Computed values

[RPBE] ordered CaTe0.75Se0.25 (space group Pm-3m), Bi(Ca) (next to 2 Se and 4 Te), 6.25% Bi-doped: maximum local spin moment = 0.641 Bohr magnetons
[DFT-PBEsol] ε-In2S3, (0001) slab, d_slab = 5.9 Å: electron affinity χ = 4.60 eV
[DFT-PBEsol] CdZn2O3 (space group P3m1), neutral Cd-on-Zn antisite (site 1 of 4), 36-atom cell: average displacement of first-nearest-neighbor atoms away from the defect site = 0.186 Å, maximum host-atom displacement = 0.196 Å
[PET-OMAD-S (machine-learned potential)] Na8MgIn3Pb4 (space group P-6m2): volume = 29.6 Å³ per atom
[MACE-MPA-0 (machine-learned potential)] ordered Mg0.25Cd0.25Zn0.5S (space group R3m): second-order elastic constant C44 = 18.63 GPa
[optB86b-vdW] hexagonal CrSi2, (0001) slab, d_slab = 4.2 Å: surface energy σ = 2.21 J m⁻²
[PW91] beta-Si3N4, (0001) slab, d_slab = 5.9 Å: ionization potential = 6.22 eV
[HSEsol] ordered AlP0.5As0.5 (space group Pmn21), (100) slab, d_slab = 5.9 Å: calculated band gap = 0.91 eV
[DFT-r2SCAN] BaCu2O2 (space group I41/amd): density ρ = 5.970 g cm⁻³, mean distance to the closest neighbouring atom = 1.992 Å, lattice parameter a = 5.726 Å, average nearest-neighbor distance around Ba (CN = 6) = 2.786 Å; vs expt.: a = 5.722, c = 10.064 Å (diffraction)
[DFT-PBE] Ti2ZrSSe5 (space group P3m1), Se(i)⁰, cell size N_atoms = 36 (remark: doubtful): D(E) averaged from about 0.4 eV below to about 0.4 eV above EF = 0.353 states/eV per atom
[r²SCAN+D3(BJ)] 4H-Ge, (10-10) slab, d_slab = 10.4 Å, hydrogen termination: calculated band gap = 0.98 eV
[PBE+U] ordered Zr0.5Ti0.5O2 (space group P2/c), (001) slab, d_slab = 10.2 Å: surface energy σ = 1.08 J m⁻²
[DFT-PBEsol] Zn3CoBr8, ultrathin sheet: electron affinity χ = 5.70 eV
[DFT-PBEsol] NaHg2, (10-10)-cut slab, thickness ≈ 14 Å, In substituted for the outermost Hg: WF = 3.96 eV
[DFT-PBEsol] In3AsSb2 (space group P3m1), (11-20) slab, d_slab = 9.0 Å: electron affinity χ = 3.96 eV
[HSE06@PBE] clinopyroxene MgGeO3, (001) slab, d_slab = 10.2 Å: calculated band gap = 4.41 eV; vs expt.: bulk MgGeO3 (Pbca): optical gap = 5.68 eV (polycrystal, 295 K, diffuse reflectance)
[rev-vdW-DF2] MnFe2Co (space group P4mm): D(E) averaged from about 0.2 eV below to about 0.2 eV above EF = 0.795 states/eV per atom, Fermi velocity averaged over the Fermi surface = 2.246 10⁵ m/s, spin polarization P close to the Fermi level = 52.37 %, maximum local spin moment = 2.584 Bohr magnetons
[DFT (LDA)] WMo3S8 (space group Cm) (remark: doubtful: it includes the strain energy of another functional's geometry): E_form = -1.08 eV/atom
[DFT-PBE] FeNiB2 (space group Pmn21): lattice parameter a = 3.074 Å, lattice parameter b = 5.196 Å, unit cell dimension c = 3.960 Å, density ρ = 7.149 g cm⁻³, mean distance to the closest neighbouring atom = 1.966 Å, minimum atomic pair distance r_min = 1.846 Å
[r²SCAN+rVV10] alpha-SnSe (space group Pnma), V(Se)⁰, 32-site supercell, μ_Se at the Se-rich limit (remark: doubtful: it includes the strain energy of another functional's geometry): energy of formation = 2.60 eV
[DFT-PBE] low cristobalite (SiO2), (100) slab, d_slab = 12.7 Å: ionization potential = 6.94 eV; vs expt.: SiO2 (amorphous): ionisation energy = 9.4 eV
[DFT-PBEsol] Ni3PtGeSi3 (space group Pm) (remark: doubtful: it includes the strain energy of another functional's geometry): E_form = -0.54 eV/atom
[DFT-r2SCAN] ThWB4 (space group Cmmm), Ta(W), 1 of 4 replaced: lattice parameter a = 7.532 Å, lattice parameter b = 9.675 Å, unit cell dimension c = 3.775 Å, ⟨dNN⟩ (dopant site, 11-fold coordination) = 2.464 Å, change in average atomic volume = 0.825 %
[DFT-HSE06] AlPO4 (space group I-4), Al(P)⁰, (001)-oriented, in-plane biaxial strain of -1.5%, supercell size 48 atoms: calculated largest Eg near the Fermi energy = 5.146 eV, calculated gap between the highest occupied and lowest unoccupied levels = 2.019 eV, net spin magnetic moment per cell = 2 Bohr magnetons, maximum local spin moment = 0.403 Bohr magnetons; vs expt.: undoped AlPO4 (phase not stated): optical gap = 8.1 eV